Computed values

formula  case  functional  volume [Å³ per atom]  measured
tetragonal Cu3AsS4  +2.4% equibiaxial strain in (100)  PBEsol  18.1  unstrained Cu3AsS4 (Pmn21): volume 18.37 Å³/atom (diffraction)